Calculated properties

Crystal  System  Theory  Volume [Å³/atom]  observed
dolomite (CaMgC2O6)  +1.5% [0001] uniaxial strain  r2SCAN  10.7  unstrained CaMgC2O6 (R-3): volume = 10.71 Å³/atom (diffraction)